DFT results

Crystal	Space group	Functional	Result	experimental value
manganese monosilicide	Pm-3m	optB88-vdW	atomic volume 11 Å³/atom	MnSi (P213): volume = 11.82 Å³/atom (diffraction)
Al3CuNiPtZr3	P-6	DFT (PBEsol)	C33 183.5 GPa; C44 98.72 GPa; Poisson's ratio (Voigt–Reuss–Hill average) 0.309; v_L (polycrystal) 5.585 km/s; polycrystalline shear wave velocity 2.939 km/s; θ_D from elastic constants 385.1 K	-